rhombohedral ordered WS1.5Se0.5 in No. 160 was studied in HSE06+D3(BJ), where its calculated band gap equals 0.8 eV.

Within DFT-r2SCAN, beta-magnesium molybdate is found to have a volume of 13 Å^3/atom. As measured, it has a volume of 13.23 Å³/atom (293 K, diffraction).